According to r²SCAN, AgScP2O7 [C2] has a single-crystal elastic constant C46 of 18.2 GPa.
According to r²SCAN, IrCaRbH6 [F-43m, No. 216] has an EFG tensor eigenvalue Vzz for Rb of 0.00 ×10²¹ V/m², an EFG tensor eigenvalue Vzz for Ca of 0.00 ×10²¹ V/m², an EFG tensor eigenvalue Vzz for Ir of 0.00 ×10²¹ V/m², an EFG tensor eigenvalue Vzz for H of 1.16 ×10²¹ V/m², an EFG asymmetry (H) of 0.02 and a H NQCC (absolute value) of 0.081 MHz.
At the r²SCAN level, Ag4MgCa [P6/mmm, No. 191] shows an imaginary part of the interband dielectric function at 0.5 eV of 17, an imaginary part of the interband dielectric function at 0.75 eV of 27, an imaginary part of the interband dielectric function at 1 eV of 15, an imaginary part of the interband dielectric function at 1.25 eV of 9.9, an imaginary part of the interband dielectric function at 1.5 eV of 20 and an imaginary part of the interband dielectric function at 2 eV of 7.5.
According to r2SCAN+rVV10, 2H-niobium diselenide has a closest Nb–Se contact distance of 2.61 Å.
According to r²SCAN, Zn5Mg7Ba [Imm2, No. 44] has a single-crystal elastic constant C44 of 34.0 GPa, a single-crystal elastic constant C55 of 28.7 GPa and a single-crystal elastic constant C66 of 24.0 GPa.
At the r²SCAN level, CrAsTe [Pca21] shows a formation enthalpy of -0.34 eV per atom.
At the r2SCAN+U level, spiroffite (Mn2Te3O8) shows a modulus of the Mn atomic spin moment with SO coupling of 4.17 μB.
At the r²SCAN level, NpCr2Si2C [P4/mmm] shows an EFG tensor eigenvalue Vzz for Cr of -5.53 ×10²¹ V/m², an EFG asymmetry (Cr) of 0.16, a Cr NQCC (absolute value) of 20.1 MHz, a highest pure quadrupole resonance frequency of chromium of 10.1 MHz, an EFG tensor eigenvalue Vzz for Si of 1.84 ×10²¹ V/m² and an EFG asymmetry (Si) of 0.00.
At the r²SCAN level, BiPd2LaSb [P4/nmm, No. 129] shows an average Bader volume per La atom of 24.2 Å3, an average Bader volume per Pd atom of 21.8 Å3, an average Bader volume per Bi atom of 27.1 Å3 and an average Bader volume per Sb atom of 24.7 Å3.
According to r2SCAN+rVV10, C44H32O2P2 [C2, No. 5] has a V/N of 10.2 Å³ per atom.
At the r²SCAN level, lutetium orthovanadate [P4/nbm, No. 125] shows a shear modulus of 58.7 GPa, a Young's modulus of elasticity of 157 GPa, a Poisson coefficient of 0.34, a theoretical density of 7.18 g/cm3, a K of 162 GPa and an A^U of 0.26. As measured, LuVO4 (I41/amd) has a bulk modulus of 147 GPa (powder, high-pressure X-ray diffraction in methanol-ethanol). As measured, LuVO4 (zircon-type, I41/amd) has a density of 6.266 g/cm³ (single crystal, 296 K, X-ray density, single-crystal X-ray diffraction).
At the r2SCAN shifted to the HSE06 gap level, CsBaCO3F [P-6m2, No. 187] shows a n∞ of 1.57, an ε∞ of 2.47, an index of refraction at 589 nm of 1.58, a zero-frequency electronic birefringence Δn(0) of 0.086, a refractive-index anisotropy at 589 nm of 0.091 and an Abbe number Vd of 66.
According to r²SCAN, Zr2TiIr3 [Immm] has a product of resistivity and electron mean free path along the least favourable axis of 44.7 ×10⁻¹⁶ Ω m².
At the r²SCAN level, Pr11Ni4In9 [Cmmm] shows a 5d-projected local density of states at the Fermi level per eV per praseodymium atom of 0.77, a 3d-projected local density of states at the Fermi level per eV per nickel atom of 0.31, a 5s-projected local density of states at the Fermi level per eV per indium atom of 0.035 and a 5p-projected local density of states at the Fermi level per eV per indium atom of 0.35.
According to r²SCAN, ScHS [P-6m2, No. 187] has a closest Sc–H contact distance of 2.02 Å and a closest Sc–S contact distance of 2.68 Å.
According to r2SCAN+rVV10, alpha-oxalic acid (C2H2O4) has a hole effective mass along a of 2.9 m0, a b-axis hole mass mh,b of 4.5 m0 and a hole effective mass along the c axis of 6.4 m0.
At the r²SCAN level, CuTi8C4 [C2/m, No. 12] shows an imaginary part of the interband dielectric function at 3 eV of 14 and an imaginary part of the interband dielectric function at 5 eV of 9.4.
At the r²SCAN level, KPuAs2O8 [C2/m, No. 12] shows a b-axis hole mass mh,b of 1.8 m0 and a hole effective mass perpendicular to the bc plane of 3.1 m0.
According to r²SCAN, CaMgIn [P4/nmm] has a Drude plasma frequency of 4.22 eV, a Fermi-surface rms average of vF of 6.06 ×10⁵ m/s, a product of resistivity and mean free path of 18.0 ×10⁻¹⁶ Ω m², a plasma frequency along the direction where it is lowest of 1.91 eV, a plasma frequency along the direction where it is highest of 4.99 eV and a ρλ product along the best axis of 13.2 ×10⁻¹⁶ Ω m².
According to HSE06, Nb3ScSe6 [P6_3/mcm, No. 193] has a calculated direct band gap of 1.02 eV and a calculated energy gap including spin-orbit interaction of 0.44 eV.
According to r²SCAN, Rh3YSiB [P-6m2, No. 187] has a product of resistivity and electron mean free path along the least favourable axis of 32.7 ×10⁻¹⁶ Ω m².
According to r²SCAN, Lu2Ni21B6 [Fm-3m] has a boron 2p occupation number per atom of 2.8 and an occupied B 2p band center relative to the Fermi level of -4.75 eV.
At the r²SCAN level, SRO [Cmmm, No. 65] shows a 4d-projected local density of states at the Fermi level per eV per strontium atom of 0.032, a 4d-projected local density of states at the Fermi level per eV per ruthenium atom of 0.90 and a 2p-projected local density of states at the Fermi level per eV per oxygen atom of 0.13.
At the r2SCAN+rVV10 shifted to the HSE06 gap level, MoVSe4 [P-6m2, No. 187] shows a calculated absorption onset energy minus bandgap of 0.49 eV, a photon energy hν at the 10 per micron onset of direct absorption of 1.46 eV, a direct contribution to the absorption coefficient at 589 nm of 26 per μm and an ideal PCE at 0.5 μm absorber thickness (direct transitions only) of 3.9 %.
According to r²SCAN, Co4Ti3Sc [P4/mmm, No. 123] has a product of resistivity and electron mean free path along the least favourable axis of 13.4 ×10⁻¹⁶ Ω m² and a transport spin polarization Pt of 67 %.
At the r²SCAN level, full-Heusler AlTaRu2 shows a closest Ru–Al contact distance of 2.66 Å and a closest Ru–Ta contact distance of 2.66 Å.
At the r²SCAN level, ordered Ba0.5Sr0.5In [P4/mmm, No. 123] shows a g(EF) of 0.50 per eV per atom.
At the r²SCAN level, TiLaF7 [P2_1/c, No. 14] shows an average Bader volume per La atom of 17.8 Å3, an average Bader volume per Ti atom of 6.5 Å3 and an average Bader volume per F atom of 15.5 Å3.
According to r2SCAN+SOC, BiRbSiS4 [P2_1/c, No. 14] has a SOC-induced valence-band spin splitting of 0.00 meV, a valence-band linear Rashba/Dresselhaus spin-splitting coefficient of 0.00 eV Å, a CB spin splitting of 0.00 meV and a spin-splitting coefficient αCB of 0.00 eV Å.
According to r²SCAN, Pt9Mn2Zr [P4/mmm, No. 123] has an average Bader volume per Zr atom of 11.2 Å3, an average Bader volume per Mn atom of 9.7 Å3 and an average Bader volume per Pt atom of 17.1 Å3.
According to r²SCAN, YScS [P3m1] has a mean net atomic charge of Y from Bader analysis of 0.97 e, a mean net atomic charge of Sc from Bader analysis of 0.72 e and a mean net atomic charge of S from Bader analysis of -1.68 e.
At the r²SCAN level, LaWN3 [Amm2] shows an imaginary part of the interband dielectric function at 3 eV of 6.7 and an imaginary part of the interband dielectric function at 5 eV of 8.4.